Computed values

Within LAK, cubic CuAt [F-43m] is found to have a theoretical E_gap of 0.3 eV. InSeH [P1] was studied in rVV10 (remark: doubtful: the differences between the cells may be largely numerical noise or rounding; without LO-TO splitting), where its ω_max(Γ) equals 4265 1/cm. Within GGA-PBEsol, LiLaAg2P2 [P-3m1] is found to have a C44 of 30.76 GPa, a Poisson's ratio (Voigt–Reuss–Hill average) of 0.314, a polycrystalline longitudinal elastic wave velocity vl of 4.609 km s⁻¹, a polycrystalline shear wave velocity of 2.400 km s⁻¹ and a Debye temperature from elastic wave velocities of 304.9 K. body-centered cubic Mo (+0.8% biaxial strain in the (110) plane) was studied in GGA-PBEsol, where its density of states within about 0.2 eV of the Fermi energy equals 0.628 states/eV per atom, its average Fermi velocity equals 7.864 10⁵ m/s, its unscreened plasma energy averaged over polarisation directions equals 8.719 eV, its directionally averaged resistivity–mean free path product equals 5.963 10⁻¹⁶ Ω m², its energy relative to the unstrained structure equals 3.024 meV per atom and its average of the two in-plane principal stresses (tension taken as positive) equals 3.729 GPa. In the lab, Mo (Im-3m) shows a product of resistivity and mean free path of 7.7 10⁻¹⁶ Ω m² (film, 295 K, by Fuchs' model, Fuchs-Sondheimer fit of resistivity against thickness). In the lab, unstrained Mo (Im-3m) shows a plasma energy of 7.5 eV. Within HSE, rhombohedral BaBi2O4 [R-3m] is found to have a theoretical smallest direct gap of 3.073 eV. trigonal BaVAsO6 [P312] was studied in GGA-PBEsol, where its lowest ω_opt(Γ) (< 0 if imaginary) equals -86.98 1/cm, its average high-frequency dielectric constant equals 4.813 and its static refractive index n(0) averaged over directions equals 2.194. Within HISS, tetragonal V8MoWAl2 [I4/mmm] is found to have a cell volume per atom of 14 Å^3/atom. Within r²SCAN, monoclinic Ba3SrAg4Se6 [Cm] (-1.5% biaxial strain in the (100) plane, other dimensions held) is found to have a theoretical E_gap of 1.5 eV. Within HSE, monoclinic Ag2SiS3 [Cc] (-3% uniaxial strain along [010], other dimensions held) is found to have a theoretical smallest direct gap of 2.587 eV, an energy relative to the unstrained structure of 5.961 meV per atom and a uniaxial stress (+ tensile, − compressive) of -2.987 GPa. Within CAM-B3LYP, rhombohedral GaN [R3m] (at 2.5 GPa) is found to have a theoretical E_gap of 6.3 eV. When GaN (P63mc) at ambient pressure is measured, the band gap is 3.44 eV (direct). Within PET-OMAD-S (machine-learned potential), trigonal Ba2SrAs2 [P-3m1] (+1.5% biaxial strain in the (0001) plane) (remark: without LO-TO splitting) is found to have an ω_max(Γ) of 135 1/cm. rhombohedral RaSrBr4 [R-3m] was studied in r²SCAN, where its CBM effective mass equals 0.32 mₑ. VIr2Rh [P4/mmm] (-2% biaxial strain in the (110) plane) was studied in optB88-vdW, where its cell volume per atom equals 14 Å^3/atom. Within GGA-PBEsol, orthorhombic Hg3ZnS2Te2 [Amm2] is found to have a theoretical E_gap of 0.0 eV. cubic CaF2 (-1.5% uniaxial strain along [110]) was studied in CAM-B3LYP, where its theoretical smallest direct gap equals 12.90 eV. Experiment gives unstrained CaF2 (Fm-3m) a smallest direct gap of 12.1 eV (far-UV reflectance). orthorhombic K2NaLiTeSe [I212121] was studied in GGA-PBEsol, where its incompressibility equals 21 GPa.